Calculated properties

Formula, Space group, System, Functional, Remark, Result, expt.
manganese(III) oxide, "Ia-3, no. 206", -, vdW-DF-C09, -, largest spin moment on one atom 3.781 μB, "Mn2O3 (Pbca): ordered moment 4.2 μB (for Mn, 2 K, neutron powder diffraction)"
C8H6N2O2Te4, "P-1, no. 2", +3% equibiaxial strain in (010), rVV10, doubtful: the cell isn't fully relaxed, volume 15.2 Å³/atom, -
NbW2Mo8, C2/m, -1.2% biaxial strain in the (001) plane, PBEsol, -, "density of states within about 0.4 eV of the Fermi level 0.557 states/eV per atom; energy relative to the unstrained cell 6.591 meV/atom; mean in-plane stress, positive in tension -5.350 GPa", -
Ruddlesden–Popper Sr3V2O7, I4/mmm, at 3 GPa, PBEsol, -, density of states within about 0.4 eV of the Fermi level 0.292 states/eV per atom; largest spin moment on one atom 0.019 μB, -
Ta2Nb2SiP7, "P1, no. 1", -, TASK, -, density of states within about 0.4 eV of the Fermi level 0.291 states/eV per atom, -
AcFeO6Br, "P312, no. 149", -, SevenNet-0 (machine-learned potential), -, bulk modulus 99 GPa, -
HfNb2In, "P4/mmm, no. 123", -, PET-OMat-S (machine-learned potential), -, volume 19.9 Å³/atom, -
TiMnTe4, P-3m1, -, rev-vdW-DF2, -, volume 25.7 Å³/atom, -
Fe3Pd2Ni, "Imma, no. 74", -, PBEsol, -, volume 12.4 Å³/atom, -
CsRbBrI, "P4/mmm, no. 123", -, AM05, -, calculated band gap 4.04 eV, -
Cu3AsS3Se, "Aem2, no. 39", -, r2SCAN, -, density of states within about 0.4 eV of the Fermi level 0.213 states/eV per atom; energy relative to the Cm order 0.784 meV/atom, -
NbCo4Al3, P4/mmm, -, MACE-MPA-0 (machine-learned potential), -, formation energy -0.47 eV/atom, -
NbAlCo, "P63/mmc, no. 194", -, HSE06, "doubtful: a missing or small moment may come from starting with too little spin, or none", elastic constant C33 342.4 GPa; elastic constant C44 81.04 GPa, -
Pd5AuC2, "C2, no. 5", lattice parameters set to NiPd5C2 values, HSE06, -, calculated band gap 0.00 eV, -
Hf2Pt2S3Se5, "Pm, no. 6", -, r2SCAN+rVV10, -, hole mass (harmonic mean over directions) 0.942 m_e; median energy of the optical transitions 2.987 eV, -
Ga5P3As2, "C2, no. 5", applied [010]–[001] shear of +3.38%, r2SCAN, -, energy relative to the unstrained cell 5.180 meV/atom; shear stress 2.304 GPa, -